Calculated properties

pseudobrookite cobalt dititanate by r2SCAN+U => calculated band gap 2.38 eV
Hg8Cd3FeTe12 (P1, #1), (010) surface plane by r2SCAN+rVV10 => surface energy 0.28 J/m2
Zn2Sn2Sb3As (C2, #5) by r2SCAN => volume 29.9 Å³/atom
InNbO3 (P1, #1), (100) surface plane by r2SCAN => surface energy 0.64 J/m2
YAlTeO6 (P-31c, #163) by r2SCAN => formation energy -2.62 eV/atom
ScAsTe (Pnma, #62), temperature: 300 by r2SCAN => lattice thermal conductivity in its best direction at 300 K by the Boltzmann equation in r2SCAN 5.76 W/(m K), mean lattice thermal conductivity with one isotope of each element at 300 K by the Boltzmann equation in r2SCAN 4.55 W/(m K), share of the heat-carrying phonons' scattering that is by four-phonon collisions at 300 K by the Boltzmann equation in r2SCAN 4.1 %, free path beyond which half of the heat is carried at 300 K by the Boltzmann equation in r2SCAN 27.3 nm, lattice thermal conductivity along a at 300 K by the Boltzmann equation in r2SCAN 4.34 W/(m K), lattice thermal conductivity along b at 300 K by the Boltzmann equation in r2SCAN 5.76 W/(m K)
LaZrPt (Pnma), (102) surface by r2SCAN => surface energy 1.24 J/m2
Ba3ZnO4 (Pnma), (101) surface, on: cation by r2SCAN (remark: with the H2O split) => adsorption energy of H2O on a metal or metalloid ion -2.33 eV
BaGa2I6 (P4_2/m, #84) by r2SCAN+rVV10 => formation energy -1.04 eV/atom
Mn2OsGe5 (P-4n2, #118) by r2SCAN => calculated band gap 0.00 eV
orthorhombic nickel monogermanide (Pnma, #62), (001) surface plane, spin-unpolarized by r2SCAN => work function 4.56 eV
Cu2PSe3 (P2_1/c, #14) by r2SCAN+rVV10 => formation energy -0.07 eV/atom
Cu15Mg8CoO32 (C2/m) by r2SCAN+U => density 4.59 g/cm³, energy above competing phases 109 meV/atom
ZnAlAsS (Pmm2, #25) by r2SCAN, averaged at 300 K, over all directions => mean hole mass 0.41 mₑ
BaMn4O8 (I4/m, #87) by r2SCAN => calculated band gap 0.00 eV
wolframite-type scandium orthotantalate by PBE0 => calculated least direct gap 6.61 eV, density 6.91 g/cm³, energy above competing phases -70 meV/atom
Ba6PtAu (P-31c) by r2SCAN => magnetic moment 0.06 μB/atom
Mn2ScO4 (Imma, #74), (110) surface plane by r2SCAN => ionization potential 4.21 eV
Ti6AlSb (Pm-3, #200), (201) surface plane by PBEsol => work function 4.01 eV
Mg8Hg3GeS12 (P1, #1) by r2SCANh => magnetic moment 0.00 μB/atom
Cu2CdSiTeSe3 (Cm, #8) by r2SCAN+rVV10 => density 5.61 g/cm³, energy above competing phases 18 meV/atom, cohesive energy 3.51 eV/atom
spinel mercury thioindate by r2SCAN+rVV10 => bulk modulus 76 GPa
Ba3AlN3 (P6_3/m, #176) by r2SCAN => volume 23.2 Å³/atom
CaYCuSe3 (Cmcm), (130) surface by r2SCAN => surface energy 0.52 J/m2
MnFe6Co5 (Cmmm, #65) by r2SCAN => shear modulus 100 GPa, Young's modulus 254 GPa
YMoO3 (Pnma, #62), pH: 7 by a Pourbaix diagram (r2SCAN, with tabulated energies of ions and oxides) => driving force to decompose in water at pH 7 and 1.23 V 0.83 eV per atom, share of its atoms other than O and H that dissolve or leave as gas at pH 7 and 1.23 V 100 %, volume of the solids with oxygen that it turns into at pH 7 and 1.23 V, over its own 0.0
Ti8Mo2Rh (C2/m, #12) by r2SCAN => bulk modulus 146 GPa
Ge2Se3 (R-3m, #166) by vdW-DF-cx => volume 21.7 Å³/atom
CuGeAsS (R3m, #160) by r2SCAN => magnetic moment 0.00 μB/atom
ZrInAl (I41/amd) by PBEsol => mean surface energy of the equilibrium shape 1.407 J/m², flatness of the equilibrium shape 1.31, elongation of the equilibrium shape 1, sphericity of the equilibrium shape 0.92, formation energy of a 5 nm particle -0.214 eV per atom
Ag8MnSn3Te4S8 (Fmm2), (011) surface by r2SCAN+rVV10 => surface energy 0.40 J/m2
Ag2Ga2Se3S (C2, #5) by a search for surface states (r2SCAN+rVV10) (remark: may differ on a face or cut of like energy) => calculated reach of empty surface states into the gap 0.00 eV, calculated reach of filled surface states into the gap 0.00 eV, calculated part of the gap that surface states fill 0.00 eV